First-principles data

We ran HSE06 on LaOS [Cmce] and found that its calculated E_gap is 2.50 eV. Experiment gives it an optical gap of 2.56 eV (the onset of absorption within the sulphur pairs, at an unstated temperature, by diffuse reflectance, on a powder).
When ScTe2 [Pa-3] is calculated with HSE06, the calculated E_gap is 0.00 eV.
When Fe5Si3 [P63/mcm] is calculated with r²SCAN, the calculated E_gap is 0.00 eV. In experiments on it, the band gap is 0 eV (metallic, no gap).
When CaCd2O4Zn [R-3m] is calculated with HSE06, the calculated E_gap is 2.31 eV.